First-principles data

compound; symmetry; system; functional; calculated band gap [eV]; observed
Al8Cr; I4/mmm, No. 139; -; DFT (r2SCAN); 0.00; -
carbon tetraiodide (CI4); I-42m, No. 121; -; B3LYP; 2.39; -
Sn3Ag4Se8; R-3m, No. 166; -2.4% biaxial strain parallel to (11-20); hybrid DFT (HSE06); 0.00; -
PbNa2F2I4; I4/mmm, No. 139; -; hybrid DFT (HSE06); 1.09; -
La4Ti3O12; R-3; -0.8% biaxial strain in the (0001) plane; evGW@r2SCAN; 5.73; La4Ti3O12 (R-3): optical gap 3.9 eV (at an unstated temperature, from a diffuse-reflectance Tauc plot, on a powder)
ScTaN2O; P4mm; -; hybrid DFT (HSE06); 2.39; -
SnTaZrSe6; Cm, No. 8; in the unit cell of ZrTaSnS6; hybrid DFT (HSE06); 0.00; -
Fe3Ge; Fm-3m; +2% biaxial strain in the (110) plane; DFT (r2SCAN); 0.00; -
BiBa3As4; Immm, No. 71; +1.5% uniaxial deformation along [001]; hybrid DFT (HSE06); 0.00; -
Ba6NiAu; P-31c; +0.75% shear strain between [1-100] and [0001]; hybrid DFT (HSE06); 0.00; -
Al4CuAg2Ir; P3m1, No. 156; +1% biaxial strain parallel to (0001); hybrid DFT (HSE06); 0.00; -
Co3MoW2; Pmm2, No. 25; -1.2% biaxial strain parallel to (010); HISS; 0.00; -
NbAlPb2O6; Fm-3m, No. 225; -; hybrid DFT (HSE06); 3.67; -
Ti5Ta; P-62m; -1.2% uniaxial strain along [0001]; mTASK; 0.00; -
Fe17La2; R-3m, No. 166; +2% biaxial strain parallel to (0001); hybrid DFT (HSE06); 0.00; -
germanium diselenide (GeSe2); I-42d, No. 122; at 8 GPa; r2SCANh; 1.49; GeSe2 (amorphous, glass) at ambient pressure: optical gap 2.24 eV (approximate)